Calculated properties

MgPb3SnSe5 (R3m, No. 160) was studied in hybrid DFT (HSE06), where its enthalpy of formation equals -0.69 eV/atom.

Within hybrid DFT (HSE06), BaPdCuSi (R3m, No. 160) (remark: doubtful: it includes the strain energy of another functional's geometry) is found to have an enthalpy of formation of -0.54 eV/atom.

Cu4TaNb3O12 (C2, No. 5) was studied in MACE-MPA-0 (machine-learned potential), where its enthalpy of formation equals -2.10 eV/atom.

HgPbF6 (R-3) was studied in vdW-DF2, where its enthalpy of formation equals -1.83 eV/atom.

Within DFT (r2SCAN), YIr2GeP (I4mm, No. 107) is found to have an enthalpy of formation of -0.93 eV/atom.

Within PET-OMAD-S (machine-learned potential), Cs2TiCl4Br2 (C2/m, No. 12) is found to have an enthalpy of formation of -1.82 eV/atom.

Within MS-B86bl, Ba2CuS3 (Immm) is found to have an enthalpy of formation of -1.45 eV/atom.

Within WC, Ti2NbIn (P4/mmm) is found to have an enthalpy of formation of -0.19 eV/atom.

SrO2 (Pa-3) was studied in DFT (r2SCAN), where its enthalpy of formation equals -1.99 eV/atom. Experiment gives SrO2 (I4/mmm) a formation enthalpy of -156.4 kcal/mol (single crystal, 298 K).

lithium niobate (P-1, No. 2) was studied in DFT (LDA) (remark: doubtful: it includes the strain energy of another functional's geometry), where its enthalpy of formation equals -2.85 eV/atom. Experimentally, LiNbO3 (rhombohedral, R3c) has a formation enthalpy of -1342 kJ/mol (powder, 298 K, oxide melt solution calorimetry with thermochemical cycle).

HfNi4Au (F-43m, No. 216) was studied in vdW-DF-C09, where its enthalpy of formation equals -0.47 eV/atom.

Mo2CSi (Pmn21, No. 31) was studied in hybrid DFT (HSE06), where its enthalpy of formation equals -0.09 eV/atom.

CsRbLi2Te2 (P4mm, No. 99) was studied in PET-OMat-S (machine-learned potential), where its enthalpy of formation equals -1.07 eV/atom.

Within BEEF-vdW, TiTaNb2 (F-43m, No. 216) is found to have an enthalpy of formation of 0.05 eV/atom.

Within DFT (r2SCAN), KBaV2O6 (Fm-3m, No. 225) is found to have an enthalpy of formation of -2.66 eV/atom.

lanthanum sulfide bromide (P4/nmm, No. 129) was studied in r2SCAN+D3(BJ), where its enthalpy of formation equals -2.55 eV/atom.

Within MACE-MPA-0 (machine-learned potential), LuGaO3 (Imma, No. 74) is found to have an enthalpy of formation of -2.83 eV/atom.

Within SevenNet-l3i5 (machine-learned potential), Hf2Zr4Ni3Ru3 (I4/mmm, No. 139) is found to have an enthalpy of formation of -0.51 eV/atom.

Hf2Mo (I4/mmm, No. 139) was studied in hybrid DFT (HSE06), where its enthalpy of formation equals 0.04 eV/atom.

Sr2CaSbBr2Cl (P4/mmm, No. 123) was studied in DFT (r2SCAN), where its enthalpy of formation equals -2.11 eV/atom.

Within PET-OMAD-S+D3(BJ) (machine-learned potential), zinc germanium nitride (R-3m, No. 166) is found to have an enthalpy of formation of -0.06 eV/atom.

Within DFT (LDA), zirconium germanate (Cmmm, No. 65) is found to have an enthalpy of formation of -2.84 eV/atom.

Sn4SSe7 (P3m1) was studied in DFT (LDA) (remark: doubtful: it includes the strain energy of another functional's geometry), where its enthalpy of formation equals -0.33 eV/atom.

Within BLYP, CaGa2Te4 (P-42m) (remark: doubtful: it includes the strain energy of another functional's geometry) is found to have an enthalpy of formation of -0.66 eV/atom.

SrMgCuZn (R3m) was studied in AM05, where its enthalpy of formation equals -0.06 eV/atom.

HfPbO4 (Pmmm, No. 47) was studied in DFT (LDA), where its enthalpy of formation equals -2.55 eV/atom.

Within RPA@r2SCAN, V2WIn (P4/mmm, No. 123) (remark: doubtful: it includes the strain energy of another functional's geometry) is found to have an enthalpy of formation of 0.03 eV/atom.

GeCd2Zn3O6 (R3, No. 146) was studied in DFT-PBEsol, where its enthalpy of formation equals -1.25 eV/atom.

Rb2AsOF5 (I4mm, No. 107) was studied in vdW-DF2, where its enthalpy of formation equals -2.46 eV/atom.

Within DFT (r2SCAN), Ga2AlAs3 (P31m, No. 157) is found to have an enthalpy of formation of -0.50 eV/atom.

ReO3-type CaHfF6 was studied in DFT (LDA) (remark: doubtful: it includes the strain energy of another functional's geometry), where its enthalpy of formation equals -4.10 eV/atom.

Within DFT-PBEsol, Y2PdZnAl4 (Amm2, No. 38) is found to have an enthalpy of formation of -0.63 eV/atom.